First-principles data

* Sr6Ru5O18 [P21/c], (001) surface: r2SCAN meta-GGA surface energy γ 0.63 J m⁻²
* strontium chromium oxide Sr3CrO5 [P4/nmm]: r2SCAN+U average volume per atom 16.8 Å^3/atom
* strontium bismuth ruthenium oxide Sr2BiRuO6 [C2/m]: r2SCAN meta-GGA average volume per atom 14.3 Å^3/atom
* Sr3Mn2O8 [R-3m]: r2SCAN+rVV10 maximum magnetic moment on an individual atom 1.43 μB, net magnetization 0.00 T, energy change from FM to the most stable non-FM ordering -6 meV per magnetic atom
* Ni-Cu-Ga compound Ni2CuGa [I4/mmm]: r2SCAN meta-GGA shear modulus μ 75 GPa, elastic modulus (E) 198 GPa
* magnesium chromate(VI) (MgCrO4) [C2/m]: r2SCAN+rVV10 net spin moment 0.00 μB per atom
* KBiOTe [P4/nmm]: HSE06 hybrid DFT computed smallest direct gap 1.12 eV, computed band gap with SOC 0.54 eV, ρ 6.48 g/cc, energy relative to the most stable decomposition products 202 meV/atom
* silver tantalum oxide AgTa3O8 [Ibam]: r2SCAN meta-GGA bulk modulus B0 219 GPa
* Ru-Ir-Zn compound RuIr2Zn9 [P6_3/mmc], (0001)-oriented surface, slab: large: the study of adsorption in HSE06+D4 (starting from r2SCAN's structures) ΔE_ads of C (HSE06-D4) 3.60 eV, ΔE_ads(CH3) at the HSE06-D4 level 0.55 eV, HSE06+D4 adsorption energy difference ΔE_C* − ΔE_CH3* 3.06 eV
* Pt-Cu compound Pt3Cu4 [R-3m]: r2SCAN meta-GGA shear modulus μ 78 GPa, elastic modulus (E) 207 GPa
* β-magnesium molybdate: r2SCAN+U shear modulus μ 34 GPa, elastic modulus (E) 91 GPa
* BaCuInS3 [Cmcm], neutral Cu vacancy: r2SCAN meta-GGA net moment change per monovacancy (ΔM_vac) 0.92 μB
* Hf2ZrO6 [P42/mnm]: HSE06 hybrid DFT computed smallest direct gap 5.52 eV, computed band gap with SOC 5.52 eV, ρ 7.94 g/cc, energy relative to the most stable decomposition products 39 meV/atom
* copper niobium oxide Cu2Nb3O10 [Pbcn]: r2SCAN meta-GGA enthalpy of formation -2.19 eV/atom
* nickel monoxide (NiO) [P6_3/mmc]: r2SCAN+U average volume per atom 9.2 Å^3/atom; vs experiment: NiO (Fm-3m): volume 9.12 Å³/atom (diffraction)
* Ta-Fe-Co-Pd compound Ta2Fe3Co4Pd9 [P4/mmm]: r2SCAN meta-GGA (remark: the magnetic order is undecided) net spin moment 0.72 μB per atom
* CrCoP [P-62m]: r2SCAN meta-GGA maximum magnetic moment on an individual atom 2.67 μB, net magnetization 0.00 T, Fermi-level spin polarization magnitude 0.00 %, energy change from FM to the most stable non-FM ordering -36 meV per magnetic atom
* Sc-Pd compound ScPd7 [I4/mmm], (114)-oriented surface: r2SCAN meta-GGA work function 4.82 eV
* Ba2ScTeO6 [Fm-3m]: r2SCAN meta-GGA average volume per atom 14.4 Å^3/atom
* Ba-Sc-Ir-Cu compound Ba2Sc8Ir5Cu3 [I4/mmm]: DFT (PBEsol) bulk modulus B0 41 GPa
* Sn9Sb6OSe2 [P31m], (11-22)-oriented surface: r2SCAN meta-GGA surface energy γ 0.28 J m⁻²
* copper aluminum telluride Cu9Al7Te16 [P-4]: r2SCAN meta-GGA average volume per atom 27.1 Å^3/atom
* CdIn2As2Te [P3m1]: r2SCAN+rVV10 ρ 5.70 g/cc, energy relative to the most stable decomposition products 33 meV/atom, cohesive energy of the solid 2.92 eV/atom
* chalcopyrite CuBS2: HSE06+D3 enthalpy of formation -0.49 eV/atom
* Mg2PdGeO6 [R3]: HSE06 hybrid DFT computed smallest direct gap 3.85 eV
* potassium tin oxide K2SnO2 [P-1]: HSE06 hybrid DFT computed smallest direct gap 2.24 eV, computed band gap with SOC 2.24 eV
* copper magnesium vanadium oxide CuMgVO4 [Cmcm]: r2SCAN+U net spin moment 0.00 μB per atom
* palladium zinc iodide Pd5ZnI [P4/mmm]: r2SCAN meta-GGA ρ 9.76 g/cc, cohesive energy of the solid 3.39 eV/atom, N(EF) 1.143 per eV per atom
* cobalt nickel silicide CoNi7Si8 [P-1], (001)-oriented surface, no spin: r2SCAN meta-GGA surface energy γ 2.04 J m⁻²
* 2Ha-tantalum(IV) selenide: r2SCAN meta-GGA ρ 8.01 g/cc; vs experiment: density 8.669 g/cm³ (2H)
* strontium calcium tin telluride SrCa2SnTe4 [R-3m]: the study of doping limits (r2SCAN+rVV10, against HSE06's band edges) p-type pinning level E_pin − E_VBM -0.35 eV, upper limit of the Fermi level under n-type doping, measured down from the CBM 0.62 eV
* Mg-Pd-Hg compound MgPdHg2 [Fm-3m]: r2SCAN meta-GGA ρ 11.96 g/cc, energy relative to the most stable decomposition products 113 meV/atom, cohesive energy of the solid 1.93 eV/atom, N(EF) 0.30 per eV per atom